Computed values

CaF2 (calcium fluoride) (Pnma, No. 62), uniaxial [010] strain of -2%; DFT (r2SCAN); a-axis length: 5.965 Å; unit-cell parameter b: 3.493 Å; cell parameter along the c axis: 7.035 Å; crystal density: 3.538 g/cm^3; average nearest-neighbor distance ⟨dNN⟩: 2.320 Å; minimum distance from Ca to its nearest neighbors: 2.280 Å; vs experiment: CaF2 (Pnma): a = 6.018, b = 3.614, c = 7.023 Å (single crystal, single-crystal X-ray diffraction, on the paper's own axes); unstrained CaF2 (fluorite, Fm-3m): density 3.13 g/cm³
Y6ScInN8 (P2/m, No. 10), +1% isotropic strain within the (001) plane; DFT-PBE; a-axis length: 6.007 Å; unit-cell parameter b: 3.459 Å; cell parameter along the c axis: 11.21 Å; crystal density: 5.830 g/cm^3; average nearest-neighbor distance ⟨dNN⟩: 2.407 Å; minimum distance from N to its nearest neighbors: 2.353 Å
K6MnSe4 (P63mc, No. 186), non-spin-polarized; DFT-PBEsol; a-axis length: 10.10 Å; cell parameter along the c axis: 7.816 Å; crystal density: 2.911 g/cm^3; average nearest-neighbor distance ⟨dNN⟩: 2.841 Å; vs experiment: K6MnSe4 (P63mc): a = 10.263, c = 7.885 Å (diffraction)
KLaTi2O6 (I-42m, No. 121), +0.8% isotropic strain within the (001) plane; DFT-PBE; a-axis length: 5.576 Å; cell parameter along the c axis: 7.890 Å; crystal density: 5.005 g/cm^3; average nearest-neighbor distance ⟨dNN⟩: 2.107 Å; minimum distance from O to its nearest neighbors: 1.972 Å; maximum distance from O to its first-shell neighbors: 1.993 Å
CdSn2GeO4 (Cm, No. 8), at 2 GPa; rev-vdW-DF2; a-axis length: 4.835 Å; unit-cell parameter b: 4.621 Å; cell parameter along the c axis: 11.10 Å; crystal density: 6.594 g/cm^3; average nearest-neighbor distance ⟨dNN⟩: 2.110 Å; mean Cd-site bond distance (CN = 2): 2.287 Å
ordered InP0.25As0.75 (Pmm2, No. 25); DFT (r2SCAN); a-axis length: 4.283 Å; unit-cell parameter b: 8.569 Å; cell parameter along the c axis: 6.056 Å; crystal density: 5.342 g/cm^3; average nearest-neighbor distance ⟨dNN⟩: 2.604 Å
NbSnS2Se2 (P2/m, No. 10), -0.8% isotropic strain within the (100) plane; PBE+D3(BJ); a-axis length: 5.816 Å; unit-cell parameter b: 3.552 Å; cell parameter along the c axis: 6.482 Å; crystal density: 5.377 g/cm^3; average nearest-neighbor distance ⟨dNN⟩: 2.532 Å; minimum distance from Sn to its nearest neighbors: 2.601 Å
ordered SnS1.5Se0.5 (P3m1, No. 156); PBE+D3(BJ); a-axis length: 3.710 Å; cell parameter along the c axis: 11.72 Å; crystal density: 4.903 g/cm^3; average nearest-neighbor distance ⟨dNN⟩: 2.612 Å; minimum distance from Se to its nearest neighbors: 2.691 Å; maximum distance from Se to its first-shell neighbors: 2.691 Å
CdZn5O6 (P3m1), -1.5% biaxial strain in the (0001) plane; DFT-PBE; a-axis length: 3.281 Å; cell parameter along the c axis: 16.58 Å; crystal density: 5.750 g/cm^3; average nearest-neighbor distance ⟨dNN⟩: 2.005 Å; minimum distance from Zn to its nearest neighbors: 1.969 Å; maximum distance from Zn to its first-shell neighbors: 2.010 Å
AgCuCl2 (P4/mmm, No. 123); DFT-PBE; a-axis length: 3.824 Å; cell parameter along the c axis: 5.397 Å; crystal density: 5.099 g/cm^3; average nearest-neighbor distance ⟨dNN⟩: 2.698 Å
ordered Ga0.5Al1.5O3 (Cm, No. 8), -1% isotropic strain within the (100) plane; DFT-PBE; a-axis length: 12.21 Å; unit-cell parameter b: 2.954 Å; cell parameter along the c axis: 5.665 Å; crystal density: 4.120 g/cm^3; average nearest-neighbor distance ⟨dNN⟩: 1.805 Å; minimum distance from Ga to its nearest neighbors: 1.936 Å
ordered Mg0.25Zn0.75O (P3m1, No. 156), uniaxial [1-100] strain of -1.6%; DFT (LDA); a-axis length: 3.181 Å; cell parameter along the c axis: 10.29 Å; crystal density: 5.177 g/cm^3; average nearest-neighbor distance ⟨dNN⟩: 1.947 Å; minimum distance from O to its nearest neighbors: 1.936 Å; maximum distance from O to its first-shell neighbors: 1.961 Å